## Ge1 N2 Sr1 in I-42d, tetragonal
LDA results
theoretical minimum direct band gap: 2.710 eV

## Bi1 Mg1 P1 Si1 in I2_12_12_1, orthorhombic
evGW@r²SCAN results
theoretical minimum direct band gap: 0.960 eV

## LiLaAg2P2 in P-3m1
HSE results
theoretical minimum direct band gap: 1.385 eV

## BaHN in Pnma
HSE results
theoretical minimum direct band gap: 2.473 eV

## S3 Se3 Ti1 Zr2 in P1, triclinic
HISS results
theoretical minimum direct band gap: 1.943 eV

## MgTe in F-43m, -1.2% uniaxial strain along [001]
DSH results
theoretical minimum direct band gap: 3.691 eV
expt.: unstrained MgTe (F-43m): band gap 3.5 eV (quoted in the Experimental column of Table 1)

## Br2 Cl1 In1 Mg1 in P4/mmm, tetragonal
LDA results
theoretical minimum direct band gap: 2.412 eV

## wurtzite CdSe in P63mc, +1% biaxial strain in the (10-10) plane
HSEsol results
theoretical minimum direct band gap: 1.403 eV
E(ε) − E(0): 1.286 meV/atom
direction-averaged in-plane stress σ_ip (positive for tension): 0.753 GPa
expt.: unstrained CdSe (P63mc): band gap 1.7 eV (300 K)

## C5 Si4 Sn1 in P3m1, trigonal
HSE results
theoretical minimum direct band gap: 3.155 eV

## Al1 C1 O1 Sc1 in P6_3mc, hexagonal, uniaxial strain ∥ [1-100]: -0.8%
mTASK results
theoretical minimum direct band gap: 3.373 eV

## Ge5Si in P21
HSE12s+SOC results
theoretical minimum direct band gap: 1.071 eV

## hexagonal BN
GLLB-SC results
theoretical minimum direct band gap: 7.595 eV
expt.: BN (hexagonal (layered), P63/mmc): smallest direct gap 6.42 eV (film, 300 K, photocurrent excitation spectroscopy)